WReS4, sheet by GGA-PBE -> formation enthalpy -0.5 eV/atom
In₂Se₄Sn, two-dimensional structure by PET-OMat-S (machine-learned potential) (remark: doubtful: it includes the strain energy of another functional's geometry) -> formation enthalpy -0.5 eV/atom
FMgPZn (P-6m2, No. 187) by PBE+D3 -> formation enthalpy -1.4 eV/atom
NbO₄V (Cmmm, No. 65) by r²SCAN -> formation enthalpy -2.8 eV/atom
I₄Sb (Imma, No. 74) by PBE+D3(BJ) -> formation enthalpy -0.5 eV/atom
Cr₃Ni₂O₁₄Sr₅ (C2/m, No. 12) by PBE+U -> formation enthalpy -2.3 eV/atom
BGe₃V₅ (P6₃/mcm, No. 193) by GGA-PBE -> formation enthalpy -0.5 eV/atom
HfSi4C5 (Cm) by PET-MAD-S 1.6 (machine-learned potential) -> formation enthalpy -0.2 eV/atom
AlCo₂Fe (Cmmm, No. 65), Cmmm-ordered, unlike-pair fraction 67% by GGA-PBE (remark: doubtful: it includes the strain energy of another functional's geometry) -> formation enthalpy -0.3 eV/atom; vs lab value: AlCo2Fe (alloy, Pm-3m): formation enthalpy -0.2332 eV/atom (298 K, high-temperature direct synthesis calorimetry)
C₂HfSi (P3m1, No. 156) by RPBE (remark: doubtful: it includes the strain energy of another functional's geometry) -> formation enthalpy -0.1 eV/atom
SSiSr₃ (P3m1, No. 156) by GGA-PBEsol -> formation enthalpy -0.8 eV/atom
MnS₂Se₂V (P-6m2, No. 187) by r²SCAN+rVV10 (remark: not the ground state; doubtful: it includes the strain energy of another functional's geometry) -> formation enthalpy -0.7 eV/atom
AuITe₂ (Pmma, No. 51) by PW91 (remark: doubtful: it includes the strain energy of another functional's geometry) -> formation enthalpy -0.1 eV/atom
ordered Ta₀.₅Nb₀.₅S₂ (P-3m1, No. 164) by DFT-LDA (remark: doubtful: it includes the strain energy of another functional's geometry) -> formation enthalpy -1.2 eV/atom
ordered Si₀.₅Ge₀.₅ (Cm, No. 8) by WC (remark: doubtful: it includes the strain energy of another functional's geometry) -> formation enthalpy 0.0 eV/atom
CdHgTe₃Zn (Cc, No. 9) by r²SCAN (remark: doubtful: it includes the strain energy of another functional's geometry) -> formation enthalpy -0.4 eV/atom
CHfMoN (R3m, No. 160) by GGA-PBE -> formation enthalpy -0.7 eV/atom
chalcopyrite CdSnAs2 (I-42d) by SevenNet-l3i5+D3(BJ) (machine-learned potential) -> formation enthalpy -0.1 eV/atom; vs lab value: formation enthalpy -60.7 kJ/mol
NaInW2O8 (I-4) by GGA-PBE -> formation enthalpy -2.0 eV/atom
HfMo₂N₆Zr₃ (P-3m1, No. 164) by r²SCAN (remark: doubtful: it includes the strain energy of another functional's geometry) -> formation enthalpy -1.2 eV/atom
AgAlCuPt (Pmmm, No. 47) by GGA-PBEsol -> formation enthalpy -0.4 eV/atom
Er2Cr2Al (C2/c) by GGA-PBE -> formation enthalpy 0.1 eV/atom
AlCoNi (P3m1, No. 156) by MACE-MPA-0 (machine-learned potential) -> formation enthalpy -0.2 eV/atom
AgF₆LiNi₂ (Cmcm, No. 63) by PBE+U -> formation enthalpy -2.3 eV/atom